Compound	Space group	Case	Method	Remark	Result	measured
manganese palladium boride MnPd4B	Cmmm	-	DFT (r2SCAN)	-	atomic volume 14.2 Å³/atom	-
FeBrCl2	C2/c	(40-1)-oriented surface	r2SCAN+U+rVV10	-	surface energy γ 0.16 J/m2	-
CsCl-type PdIn	-	-	DFT (r2SCAN)	-	atomic volume 17.5 Å³/atom	-
Sb2SiSe5	P21/m	-	r2SCAN+rVV10	-	computed minimum direct energy gap 0.87 eV	-
barium copper nitride Ba4CuN3	P2/m	-	DFT (r2SCAN)	-	magnetization M 0.02 μB per atom	-
silver mercury indium telluride AgHg2InTe4	P-42m	-	r2SCAN+rVV10	-	computed electronic band gap 0.00 eV	-
AuGe2BO6	P-1	-	DFT (r2SCAN)	-	density 6.69 g/cc; ΔE vs. competing phases 59 meV/atom; atomisation energy per atom 5.12 eV atom⁻¹; density of states at the Fermi level 0.01 per eV per atom	-
copper ruthenium oxide CuRuO3	P2/m	-	DFT (r2SCAN)	-	atomic volume 10.8 Å³/atom	-
iron iridium oxide Fe3IrO6	Ia-3	-	DFT (r2SCAN)	-	density 7.20 g/cc; ΔE vs. competing phases 88 meV/atom; atomisation energy per atom 5.21 eV atom⁻¹	-
Mn-Fe-Al compound MnFe6Al3	P21/m	-	DFT (r2SCAN)	-	heat of formation -0.15 eV atom⁻¹	-
BiMoO3	P21/c	-	r2SCAN+rVV10	-	density 8.22 g/cc; ΔE vs. competing phases 197 meV/atom; atomisation energy per atom 5.00 eV atom⁻¹; density of states at the Fermi level 0.18 per eV per atom	-
MgSiO2(TeO3)	Pbcn	-	r2SCAN+rVV10	-	magnetization M 0.00 μB per atom	-
palladium hafnium oxide Pd2HfO6	P-3m1	-	DFT (r2SCAN)	-	magnetization M 0.00 μB per atom	-
Zn3InSi	P3	-	DFT (r2SCAN)	-	density 6.13 g/cc; ΔE vs. competing phases 78 meV/atom; atomisation energy per atom 2.22 eV atom⁻¹; density of states at the Fermi level 0.24 per eV per atom	-
PdTiO2	P-3m1	-	r2SCAN+U	-	heat of formation -2.15 eV atom⁻¹	-
Mg3O2Se	Cmcm	-	r2SCAN+rVV10	-	computed minimum direct energy gap 1.71 eV	-
Mn-Cu-Al compound Mn2CuAl3	P4/mmm	-	DFT (r2SCAN)	-	maximum local magnetic moment 3.11 μ_B; magnetic polarization J 0.00 T; unsigned degree of spin polarisation at EF 0.00 %; energy by which FM order is favored over the best competing order -26 meV per magnetic atom	-
Sc4B	R-3m	-	DFT (r2SCAN)	the magnetic order is undecided	magnetization M 0.39 μB per atom	-
WSb2Se5	P1	-	r2SCAN+rVV10	-	atomic volume 26.1 Å³/atom	-
CN2S2Cl2	P21/m	-	hybrid DFT (HSE06)	-	computed minimum direct energy gap 2.07 eV	-
Na9Li4Fe3Zr3Ti5O27	P3	-	DFT (r2SCAN)	-	heat of formation -2.63 eV atom⁻¹	-
AgSbO3	C2/m	-	hybrid DFT (HSE06)	-	computed minimum direct energy gap 1.74 eV	AgSbO3 (Fd-3m): band gap 2.3 eV (powder, spectroscopic ellipsometry)
lithium iron germanide LiFe2Ge	Pmmn	-	DFT (r2SCAN)	-	shear modulus G 44 GPa; E-modulus 113 GPa	-
titanium niobium oxide TiNb2O5	P-1	-	r2SCAN+U	-	density 5.41 g/cc; ΔE vs. competing phases 34 meV/atom	-
Ca3Ti3Cu4	Imma	-	DFT (r2SCAN)	-	atomic volume 21.1 Å³/atom	-
NiSb2Te5	C2/m	-	r2SCAN+rVV10	-	density 6.74 g/cc; ΔE vs. competing phases 120 meV/atom; atomisation energy per atom 2.93 eV atom⁻¹; density of states at the Fermi level 0.42 per eV per atom	-
strontium rhodium oxide Sr2RhO5	Pnma	-	DFT (r2SCAN)	-	shear modulus G 53 GPa; E-modulus 134 GPa	-
Cr-Mn-Al compound Cr4MnAl2	I4/mmm	double counting: fixed, bands: r2scan, kelvin: 600	r2SCAN+DMFT at 600 K with a fixed double counting	-	spectral weight on magnetic ions normalised to the total at the poorer edge of the DMFT energy gap, assigned 0 if there is no gap or a broad band sets it 0.00 %	-
SrFeSi2O6	P63/mcm	-	r2SCAN+U	-	density 4.21 g/cc; ΔE vs. competing phases 218 meV/atom	-
calcium copper silicide Ca2Cu2Si	C2/c	-	DFT (r2SCAN)	-	heat of formation -0.33 eV atom⁻¹	-
nickel aluminum hydride Ni3AlH	Pm-3m	(100)-oriented surface, non-spin-polarized	DFT (r2SCAN)	-	surface energy γ 2.28 J/m2	-
barium magnesium indium nitride BaMg2In2N4	P63/mmc	-	DFT (r2SCAN)	-	magnetization M 0.00 μB per atom	-